formula; space group; case; measured; functional; remark; total magnetic moment per atom [μB per atom]
TiAlCu3; R3m, no. 160; R3m-ordered, unlike-pair fraction 57%; -; r²SCAN; -; 0.10
Co3Ag4Cu; P2/m, no. 10; +1.5% equibiaxial strain in (001); -; r²SCAN; -; 0.72
Co3Pd5; P4/mmm, no. 123; -1.5% equibiaxial strain in (001); -; HSE06; -; 1.02
CrSiO3; Pmma; spins up-up-down; -; optB86b-vdW+U; -; 0.27
CaCuF6; C2/m, no. 12; -; -; MS-PBEl; -; 0.12
BaSrCr4O8; P-31m, no. 162; -; -; HSE06; -; 0.86
TiMnTe4; C2/m; -; -; r2SCAN+SOC; -; 0.57
MgVF6; C2/m, no. 12; C2/m-ordered, unlike-pair fraction 56%; -; r²SCAN; -; 0.12
Fe2Mn5Ni3; C2/m, no. 12; using the Fe2Pt5Ni3 cell parameters; -; PBEsol; doubtful; 2.12
RuIr2Ge; Fm-3m, no. 225; -; -; TM; -; 0.57
Co6Sn5Al; Cmmm, no. 65; +3.6% equibiaxial strain in (010), other strain components zero; -; HSE06; -; 0.53
Ir4Mn; C2/m; at 2 GPa; -; rMS-RPBEl; -; 0.00
RuVCoGa; F-43m, no. 216; -; RuVCoGa (alloy, Pm-3m): saturation moment per atom = 0.21 μB (5 K, VSM magnetisation isotherm up to 40 kOe); LDA; -; 0.21
Fe2Al3; I4/mmm, no. 139; -; -; rev-vdW-DF2; doubtful; 0.02
In4MnPd5; P4/mmm, no. 123; -; -; HSE06; not the ground state; 0.48
DyAgCu4; F-43m, no. 216; -2% equibiaxial strain in (111); unstrained DyAgCu4 (AuBe5 type, F-43m): saturation moment per atom = 1.47 μB (polycrystal, 4.2 K, extrapolated to infinite field, Faraday magnetization); HSE06; doubtful: the cells may be in different spin or electronic states, so their differences needn't come from the stated change; 0.83